Simulation summary

TaNb2C3 in Cm was studied in PET-MAD-S 1.6 (machine-learned potential), where its shear modulus (VRH average) equals 82.31 GPa, its Hill-averaged Young's modulus equals 220.6 GPa, its VRH Poisson's ratio equals 0.340, its longitudinal sound speed in the polycrystalline material equals 5.957 km/s, its transverse sound velocity v$_{t}$ of the polycrystalline aggregate equals 2.932 km/s and its Debye temperature from elastic constants equals 432.5 K.
hexagonal gallium nitride was studied in GFN1-xTB (tight binding), where its shear modulus (VRH average) equals 52.92 GPa, its Hill-averaged Young's modulus equals 134.5 GPa, its elastic constant C$_{11}$ equals 175.8 GPa, its elastic constant C$_{12}$ equals 64.52 GPa, its elastic constant C$_{13}$ equals 49.44 GPa and its elastic constant C$_{33}$ equals 201.1 GPa. Experimentally, GaN (P63mc) has a shear modulus of 121 GPa (wurtzite, single crystal, indentation), a Young's modulus of 294 GPa, a C11 of 390 GPa (wurtzite, single crystal, bulk), a C12 of 145 GPa (wurtzite), a C13 of 106 GPa (wurtzite) and a C33 of 398 GPa (single crystal, 300 K).
Within PET-OMat-S (machine-learned potential), Fe$_{4}$Co$_{2}$PtNi in C2/m, No. 12 is found to have a shear modulus (VRH average) of 61.70 GPa, a Hill-averaged Young's modulus of 163.4 GPa, a VRH Poisson's ratio of 0.324, a longitudinal sound speed in the polycrystalline material of 4.795 km/s, a transverse sound velocity v$_{t}$ of the polycrystalline aggregate of 2.448 km/s and a Debye temperature from elastic constants of 356.7 K.
Within r2SCAN meta-GGA, hexagonal cadmium telluride is found to have a shear modulus (VRH average) of 13.59 GPa, a Hill-averaged Young's modulus of 36.65 GPa, an elastic constant C$_{11}$ of 59.23 GPa, an elastic constant C$_{12}$ of 33.32 GPa and an elastic constant C$_{13}$ of 27.03 GPa. When CdTe (F-43m) is measured, the shear modulus is 14.2 GPa. When CdTe (zincblende, F-43m) is measured, the Young's modulus is 37 GPa.
MoSi$_{3}$C$_{4}$ in P3m1, No. 156 was studied in MACE-MPA-0 (machine-learned potential), where its shear modulus (VRH average) equals 102.7 GPa, its Hill-averaged Young's modulus equals 260.5 GPa, its elastic constant C$_{11}$ equals 343.7 GPa, its elastic constant C$_{12}$ equals 98.74 GPa, its elastic constant C$_{13}$ equals 105.1 GPa and its elastic constant C$_{33}$ equals 378.8 GPa.
Within MACE-MPA-0 (machine-learned potential), K$_{6}$TaNbSe$_{16}$ in C2, No. 5 is found to have a shear modulus (VRH average) of 6.17 GPa, a Hill-averaged Young's modulus of 16.26 GPa, a VRH Poisson's ratio of 0.317, a longitudinal sound speed in the polycrystalline material of 2.435 km/s, a transverse sound velocity v$_{t}$ of the polycrystalline aggregate of 1.261 km/s and a Debye temperature from elastic constants of 133.0 K.
AlIn$_{3}$O$_{6}$ in R3, No. 146 was studied in SevenNet-0 (machine-learned potential), where its shear modulus (VRH average) equals 64.16 GPa, its Hill-averaged Young's modulus equals 169.8 GPa, its elastic constant C$_{11}$ equals 278.1 GPa, its elastic constant C$_{12}$ equals 141.5 GPa, its elastic constant C$_{13}$ equals 103.7 GPa and its elastic constant C$_{33}$ equals 212.4 GPa.
Within MACE-MPA-0 (machine-learned potential), Fe2CuPtB4 in Pm is found to have a shear modulus (VRH average) of 65.34 GPa and a Hill-averaged Young's modulus of 179.3 GPa.
Within DFT-LDA, β-mercury sulfide in F$\bar{4}$3m, No. 216 is found to have a shear modulus (VRH average) of 13.70 GPa, a Hill-averaged Young's modulus of 38.41 GPa, an elastic constant C$_{11}$ of 74.57 GPa, an elastic constant C$_{12}$ of 60.75 GPa, an elastic constant C$_{44}$ of 21.60 GPa and a VRH Poisson's ratio of 0.402. As measured, HgS (F-43m) has a C11 of 81.3 GPa (cubic), a C12 of 62.2 GPa (cubic) and a C44 of 26.4 GPa (β, 300 K).
TaNb$_{2}$N$_{3}$ in Cm, No. 8 was studied in PET-OMat-S+D3(BJ) (machine-learned potential), where its shear modulus (VRH average) equals 225.4 GPa, its Hill-averaged Young's modulus equals 554.5 GPa, its VRH Poisson's ratio equals 0.230, its longitudinal sound speed in the polycrystalline material equals 7.843 km/s, its transverse sound velocity v$_{t}$ of the polycrystalline aggregate equals 4.645 km/s and its Debye temperature from elastic constants equals 692.4 K.
Mg$_{3}$ZnO$_{4}$ in Pm$\bar{3}$m, No. 221 was studied in CHGNet 0.3.0 (machine-learned potential), where its shear modulus (VRH average) equals 70.95 GPa, its Hill-averaged Young's modulus equals 180.8 GPa, its elastic constant C$_{11}$ equals 212.4 GPa, its elastic constant C$_{12}$ equals 93.82 GPa, its elastic constant C$_{44}$ equals 79.98 GPa and its VRH Poisson's ratio equals 0.274.
Within PET-OMAD-S (machine-learned potential), MoTi2CN2 in Imm2 is found to have a shear modulus (VRH average) of 153.7 GPa, a Hill-averaged Young's modulus of 387.3 GPa, a VRH Poisson's ratio of 0.260, a longitudinal sound speed in the polycrystalline material of 8.448 km/s, a transverse sound velocity v$_{t}$ of the polycrystalline aggregate of 4.809 km/s and a Debye temperature from elastic constants of 747.5 K.
PtPdNiSi$_{6}$ in Imm2, No. 44 was studied in PET-OMat-S (machine-learned potential), where its shear modulus (VRH average) equals 13.85 GPa, its Hill-averaged Young's modulus equals 40.19 GPa, its VRH Poisson's ratio equals 0.451, its longitudinal sound speed in the polycrystalline material equals 4.926 km/s, its transverse sound velocity v$_{t}$ of the polycrystalline aggregate equals 1.477 km/s and its Debye temperature from elastic constants equals 201.6 K.
Fe$_{3}$Pd in P$\bar{6}$m2, No. 187 was studied in EAM (force field), where its shear modulus (VRH average) equals 40.57 GPa, its Hill-averaged Young's modulus equals 110.0 GPa, its elastic constant C$_{11}$ equals 194.8 GPa, its elastic constant C$_{12}$ equals 127.1 GPa, its elastic constant C$_{13}$ equals 73.19 GPa and its elastic constant C$_{33}$ equals 206.7 GPa.
Within SevenNet-l3i5+D3(BJ) (machine-learned potential), MgCd$_{4}$O$_{5}$ in R3m, No. 160 is found to have a shear modulus (VRH average) of 18.94 GPa, a Hill-averaged Young's modulus of 53.59 GPa, an elastic constant C$_{11}$ of 132.6 GPa, an elastic constant C$_{12}$ of 83.19 GPa, an elastic constant C$_{13}$ of 86.23 GPa and an elastic constant C$_{33}$ of 177.2 GPa.
scandium niobate (ScNbO$_{4}$) in P2$_{1}$, No. 4 was studied in SevenNet-l3i5 (machine-learned potential), where its shear modulus (VRH average) equals 83.86 GPa, its Hill-averaged Young's modulus equals 218.7 GPa, its VRH Poisson's ratio equals 0.304, its longitudinal sound speed in the polycrystalline material equals 7.760 km/s, its transverse sound velocity v$_{t}$ of the polycrystalline aggregate equals 4.120 km/s and its Debye temperature from elastic constants equals 610.7 K.
cubic CsMnF3 (cell parameters taken from CsCdF3) was studied in r2SCAN meta-GGA, where its shear modulus (VRH average) equals 23.58 GPa, its Hill-averaged Young's modulus equals 59.19 GPa, its elastic constant C$_{11}$ equals 62.25 GPa, its elastic constant C$_{12}$ equals 29.29 GPa, its elastic constant C$_{44}$ equals 29.97 GPa and its largest single-site spin moment (m$_{max}$) equals 4.647 μ_B. Measurements on unstrained CsMnF3 (Pm-3m) find an ordered moment of 4.77 μB (for Mn, 10 K, neutron powder diffraction).
ScPb$_{2}$TaO$_{6}$ in Amm2, No. 38 was studied in MACE-MPA-0 (machine-learned potential), where its shear modulus (VRH average) equals 52.05 GPa and its Hill-averaged Young's modulus equals 133.8 GPa.
Within MACE-MPA-0 (machine-learned potential), Pd$_{6}$Ge$_{2}$Si in P$\bar{6}$, No. 174 is found to have a shear modulus (VRH average) of 41.82 GPa, a Hill-averaged Young's modulus of 114.6 GPa, an elastic constant C$_{11}$ of 201.5 GPa, an elastic constant C$_{12}$ of 124.4 GPa, an elastic constant C$_{13}$ of 133.0 GPa and an elastic constant C$_{33}$ of 155.1 GPa.
ZrSiC$_{2}$ in P6$_{3}$mc, No. 186 was studied in SevenNet-l3i5 (machine-learned potential), where its shear modulus (VRH average) equals 44.71 GPa, its Hill-averaged Young's modulus equals 121.5 GPa, its elastic constant C$_{11}$ equals 245.8 GPa, its elastic constant C$_{12}$ equals 107.3 GPa, its elastic constant C$_{13}$ equals 89.00 GPa and its elastic constant C$_{33}$ equals 231.4 GPa.
HfSnS$_{4}$ in P$\bar{3}$m1, No. 164 was studied in PBE+D3(BJ), where its shear modulus (VRH average) equals 25.12 GPa, its Hill-averaged Young's modulus equals 61.53 GPa, its elastic constant C$_{11}$ equals 135.9 GPa, its elastic constant C$_{12}$ equals 29.69 GPa and its elastic constant C$_{13}$ equals 9.98 GPa.
CoAg3Cu2 in P4mm was studied in PET-OMat-S (machine-learned potential), where its shear modulus (VRH average) equals 32.94 GPa, its Hill-averaged Young's modulus equals 90.05 GPa, its elastic constant C$_{11}$ equals 164.3 GPa, its elastic constant C$_{12}$ equals 73.42 GPa, its elastic constant C$_{13}$ equals 103.7 GPa and its elastic constant C$_{33}$ equals 124.3 GPa.
Rb$_{4}$GaVF$_{12}$ in P$\bar{3}$m1, No. 164 was studied in DFT (PBEsol), where its shear modulus (VRH average) equals 5.58 GPa, its Hill-averaged Young's modulus equals 14.75 GPa, its elastic constant C$_{11}$ equals 40.32 GPa, its elastic constant C$_{12}$ equals 13.52 GPa, its elastic constant C$_{13}$ equals 6.02 GPa and its elastic constant C$_{33}$ equals 13.47 GPa.
Within SevenNet-0 (machine-learned potential), cobalt(II) selenide (CoSe) in Fm$\bar{3}$m, No. 225 (pressure: 3 GPa) is found to have a shear modulus (VRH average) of 15.58 GPa, a Hill-averaged Young's modulus of 43.98 GPa, an elastic constant C$_{11}$ of 167.1 GPa, an elastic constant C$_{12}$ of 40.12 GPa, an elastic constant C$_{44}$ of 2.59 GPa and a VRH Poisson's ratio of 0.411.